First-principles data

At the GGA-PBEsol level, Cd1 N2 Si1 (space group P-6m2) shows a volume per atom of 13 Å^3/atom. According to GGA-PBEsol, Fe4Co3Pd (space group Im-3m) has a volume per atom of 12 Å^3/atom. At the r²SCAN level, ScYO3 (space group R32) shows a volume per atom of 13 Å^3/atom. According to GGA-PBEsol, As2 Ga3 P1 (space group Pmm2) (under biaxial strain of +1% in the (100) plane) has a volume per atom of 22 Å^3/atom. At the PET-OMAD-S (machine-learned potential) level, In1 N3 Y2 (space group P-3m1) shows a volume per atom of 14 Å^3/atom. According to MACE-MPA-0 (machine-learned potential), Br5 Cl1 Rb6 (space group C2/m) (under biaxial strain of -0.5% in the (100) plane) has a volume per atom of 36 Å^3/atom. At the PBE+U level, Ba2CrAsO6 (space group Fm-3m) shows a volume per atom of 13 Å^3/atom. According to GGA-PBE, Ag1 Cl2 Na1 (space group P4/mmm) has a volume per atom of 23 Å^3/atom. At the PET-OMat-S (machine-learned potential) level, Mg1 W1 (space group Cmmm) (under biaxial strain of -1% in the (010) plane) shows a volume per atom of 17 Å^3/atom. In the lab, unstrained Mg1 W1 (P2/c) shows a volume of 32.58 Å³/atom (diffraction). At the GGA-PBE level, ordered Si0.5Ge0.5 (space group Imm2) (under biaxial strain of +2% in the (001) plane) shows a volume per atom of 23 Å^3/atom. At the r²SCAN+D3(BJ) level, Ba2 N1 (space group R-3m) shows a volume per atom of 35 Å^3/atom. Experiment gives it a volume of 35.03 Å³/atom (293 K, diffraction). According to SevenNet-0 (machine-learned potential), Ga1 O8 Sc1 Ta2 (space group Imm2) has a volume per atom of 12 Å^3/atom. According to r²SCAN, Ge2 W1 (space group I4/mmm) (under biaxial strain of +1% in the (100) plane) has a volume per atom of 15 Å^3/atom. At the GGA-PBEsol level, ordered Ge0.5Si0.5C (space group R3m) shows a volume per atom of 12 Å^3/atom. According to PET-OMat-S+D3(BJ) (machine-learned potential), ordered In0.25Ga0.75As (space group P-4m2) has a volume per atom of 24 Å^3/atom. At the spline MEAM (force field) level, hexagonal close-packed Ta shows a volume per atom of 19 Å^3/atom. Experimentally, Ta (P-421m) has a volume of 18.34 Å³/atom (diffraction).